Crystal & Functional & Result & experiment \\
\hline
PbSb2O6-type SrSb$_{2}$O$_{6}$ & r²SCAN & unit-cell edge length a 5.292 angstrom; unit-cell parameter c 5.401 angstrom; density 5.415 g/cm³; ⟨d$_{NN}$⟩ 2.058 angstrom; average distance d$_{avg}$ from Sb to the 6 nearest atoms 1.996 angstrom & a = 5.272, c = 5.366 Å (294 K, diffraction) \\
layered antiperovskite Na$_{4}$OI$_{2}$ & GGA-PBEsol & unit-cell edge length a 4.634 angstrom; unit-cell parameter c 15.88 angstrom; density 3.524 g/cm³; ⟨d$_{NN}$⟩ 2.560 angstrom & a = 4.677, c = 16.02 Å (diffraction) \\